According to PBE+D4, ordered Cs0.5Rb0.5H (P4/mmm) has a harmonic mean of the directional hole effective masses of 0.698 m_e and a mixing energy relative to CsH and RbH in the Fm-3m structure of 13.56 meV/atom.

At the r²SCAN level, TaZrC2 (P4/mmm) shows an electrical resistivity at 300 K of 20.3 μΩ·cm.

According to GGA-PBEsol, ZrAg (P4/nmm) (on the lattice of TiAg) has a density of electronic states g(E) within roughly 0.2 eV on either side of the Fermi level of 0.565 states/eV per atom, an average Fermi velocity of 4.197 10⁵ m/s, an intraband plasma frequency ωp (isotropic average) of 5.136 eV, an unscreened plasma energy in the basal plane of 5.381 eV, an ωp ∥ c of 4.605 eV and a ρ0λ averaged over transport directions of 12.18 10⁻¹⁶ Ω m².

In experiments on Ag3Sb (phase not stated), the resistivity is 108 μΩ cm. At the GGA-PBEsol level, Ag3Sb (P-3m1) shows an electrical resistivity at 300 K of 9.5 μΩ·cm.

In the lab, KLuS2 (R-3m) shows a volume of 24.61 Å³/atom (301 K, diffraction). At the GGA-PBEsol level, potassium lutetium sulfide (KLuS2) (R-3m) shows a volume per atom of 24.0 Å3/atom.

According to CHGNet 0.3.0 (machine-learned potential), epsilon-dititanium nitride (P42/mnm) (+2.4% axial strain along [110] at fixed cross-section) has an energy difference ΔE with respect to the unstrained lattice of 5.905 meV/atom and a σ_uniaxial (tensile > 0) of 5.885 GPa.

According to GGA-PBEsol, antiperovskite InNi3N has a volume per atom of 11.1 Å3/atom.

At the LAK level, α-hexaboron monoxide ((0001) in-plane biaxial strain of -2%) shows an energy difference ΔE with respect to the unstrained lattice of 14.53 meV/atom and a ⟨σ∥⟩ (tension positive) of -15.81 GPa.

At the DFT-LDA level, ordered Sc0.5Al0.5N (P-4m2) ((001) in-plane biaxial strain of +1%) shows a volume per atom of 12.1 Å3/atom.

According to GGA-PBEsol, Co2ZrSi2 (I4/mmm) (at 15 GPa) has a density of electronic states g(E) within roughly 0.2 eV on either side of the Fermi level of 0.448 states/eV per atom, a Hill shear modulus of 141.2 GPa, an E_VRH of 359.4 GPa, a C11 of 409.0 GPa, a C12 of 192.3 GPa and a C13 of 181.9 GPa.

In the lab, unstrained SnO2 (cassiterite, P42/mnm) shows a density of 6.95 g/cm³ (single crystal). In the lab, unstrained SnO2 (rutile, P42/mnm) shows a = 4.737, c = 3.186 Å (low temperature). At the GGA-PBEsol level, rutile SnO2 (P42/mnm) (-0.8% biaxial strain in the (001) plane) shows a length of lattice vector a of 4.737 Å, a length of lattice vector c of 3.240 Å, a mass density of 6.884 g/cm3, an average nearest-neighbor distance ⟨dNN⟩ of 2.054 Å, a shortest O nearest-neighbour distance of 2.054 Å and a maximum distance from O to its first-shell neighbors of 2.075 Å.

At the DFT-LDA level, ZrGeC2 (R3m) shows a calculated energy gap of 1.12 eV.